DFT results

At the PBEsol level, tetragonal CuInGeS4 (I-4) (+3% biaxial strain in the (100) plane) (remark: without LO-TO splitting) shows a highest phonon wavenumber at q = 0 (without LO–TO splitting) of 364 cm-1.
At the SCAN0 level, triclinic RbPCl3F (P1) (on the lattice of RbAsCl3F) shows a computed lowest direct band-gap energy E_dir of 6.014 eV.
According to PBEsol, hexagonal LaRh2Zn3 (P6/mmm) has a minimum optical phonon frequency ω_min at the Γ point (imaginary modes negative) of 85.70 cm-1.
At the r2SCAN level, rhombohedral NaIn2BiI6 (R3) (remark: without LO-TO splitting) shows a highest phonon wavenumber at q = 0 (without LO–TO splitting) of 128 cm-1.
According to PBEsol, tetragonal TaRe3 (P4/nmm) has a computed bandgap energy of 0.00 eV.
At the PBEsol level, orthorhombic Ni5Si (Cmmm) shows a density of states within about 0.2 eV of the Fermi energy of 1.248 states/eV per atom, an electron spin polarization in an energy window around EF of -9.15 %, a Voigt–Reuss–Hill shear modulus of 92.44 GPa, a Hill-averaged Young's modulus of 245.4 GPa, a largest on-site spin moment of 0.061 μ_B and a Voigt-Reuss-Hill Poisson ratio ν_VRH of 0.327.
According to QSGW, trigonal La2SSeH2 (P-3m1) has a computed bandgap energy of 3.44 eV.
According to TASK, trigonal ordered In0.25Al0.75P0.75As0.25 (P3m1) has a computed lowest direct band-gap energy E_dir of 2.841 eV.
According to r2SCAN+D3(BJ), orthorhombic Li2CaI4 (Cmmm) has an enthalpy of formation of -1.79 eV atom⁻¹.
At the LDA level, Si5C (P3m1) (+0.8% biaxial strain in the (0001) plane) shows a density of states within about 0.2 eV of the Fermi energy of 0.130 states/eV per atom, an E_strain of 1.123 meV/atom and a mean in-plane stress σ∥ (positive = tensile) of 1.489 GPa.
At the r2SCAN level, orthorhombic Zr2VB4 (Immm) (-1.2% biaxial strain in the (001) plane) shows a volume of 10.9 Å³ per atom.
At the SCAN0 level, CsRbHOBr (Cm) (remark: doubtful: the cells may differ in a second way, such as a distortion that only some of them made, so their differences needn't come from the stated change) shows a computed lowest direct band-gap energy E_dir of 5.723 eV.
At the rVV10 level, rhombohedral Ca2LaO2 (R-3m) shows a B0 of 65 GPa.
At the PET-OMAD-S (machine-learned potential) level, trigonal LaY2NC2 (P-3m1) (-2% biaxial strain in the (0001) plane) shows a volume of 16.1 Å³ per atom.
At the HSE06 level, rhombohedral ZnIn4P4S (R3m) shows a density of 4.569 g cm⁻³, an average nearest-neighbor distance ⟨dNN⟩ of 2.488 Å, a unit-cell parameter a of 4.130 Å, a lattice parameter c of 50.25 Å and a mean In-site bond distance (CN = 4) of 2.538 Å.
At the r2SCAN level, trigonal ordered W0.5Mo0.5SiC2 (P3m1) (+2% uniaxial strain along [0001]) shows a minimum optical phonon frequency ω_min at the Γ point (imaginary modes negative) of 74.18 cm-1.
According to B3LYP, cubic NO2 has a computed lowest direct band-gap energy E_dir of 4.735 eV.
At the optB86b-vdW level, monoclinic ordered Sr0.5Ca0.5Zn2Bi2 (C2/m) (remark: doubtful: it includes the strain energy of another functional's geometry) shows an excess enthalpy over a mechanical mixture of P-3m1 CaZn2Bi2 and P-3m1 SrZn2Bi2 of 3.127 meV/atom.
According to HSE03, orthorhombic ordered In0.5Al0.5P0.5Sb0.5 (Pmm2) (at 1.5 GPa) has a computed bandgap energy of 0.77 eV.
At the PET-OMAD-S (machine-learned potential) level, monoclinic Cu2AgZn (Pm) shows a B0 of 127 GPa.
According to PET-OMat-S (machine-learned potential), orthorhombic In3AlN3As (Pmm2) (remark: without LO-TO splitting) has a highest phonon wavenumber at q = 0 (without LO–TO splitting) of 538 cm-1.
When SiO2 (amorphous) at ambient pressure is measured, the linear thermal expansion coefficient is 0.5 10⁻⁶/K (298 K). When SiO2 (α) at ambient pressure is measured, the Grüneisen parameter is 0.7. According to r2SCAN, orthorhombic SiO2 (C222_1) (at 6 GPa) (remark: doubtful: two programs disagree under PBEsol) has an isotropically averaged linear thermal expansion coefficient (TEC) at 300 K of 8.060 10⁻⁶/K and a Gruneisen gamma at 300 K of 0.633.
According to PBEsol, tetragonal Sc2IrAg (P4/mmm) has a resistivity ρ at 300 K of 18.8 μΩ·cm.
According to r2SCAN, TeO2 (Fdd2) (+1% biaxial strain in the (001) plane) has a maximum first-shell Te–neighbour separation r_max of 2.139 Å and an out-of-plane strain ε⊥ for the (001) orientation of -0.939 %.
At the HSE06 level, triclinic Na2HgSnSeS3 (P1) shows a computed bandgap energy of 2.41 eV.
At the PBEsol level, tetragonal ordered In0.4Al0.6P0.2As0.8 (I-4m2) (at 6 GPa) shows a computed bandgap energy of 1.09 eV.
At the HSE06 level, Cu2HgGeTe2SSe (Cm) (-1.2% uniaxial strain along [001]) (remark: doubtful) shows a computed bandgap energy of 0.51 eV.
At the PET-MAD-S 1.6 (machine-learned potential) level, NbZn (P4/mmm) shows a volume of 15.8 Å³ per atom.
According to HSE06, orthorhombic Ti6Nb2VZn3 (Cmmm) (+2.4% biaxial strain in the (001) plane) has a computed bandgap energy of 0.00 eV.
According to HSE06, Fe2MnPd (Cmmm) (remark: not the ground state; doubtful) has a minimum optical phonon frequency ω_min at the Γ point (imaginary modes negative) of 76.02 cm-1.
According to mBEEF, cubic RhNiZn2 (Fm-3m) has a density of states within about 0.2 eV of the Fermi energy of 0.367 states/eV per atom and an average Fermi velocity of 5.434 10⁵ m/s.
As measured, SnS (Pnma) has a volume of 24.19 Å³/atom (diffraction). According to r2SCAN+rVV10, trigonal SnS (P3m1) has a volume of 27.7 Å³ per atom.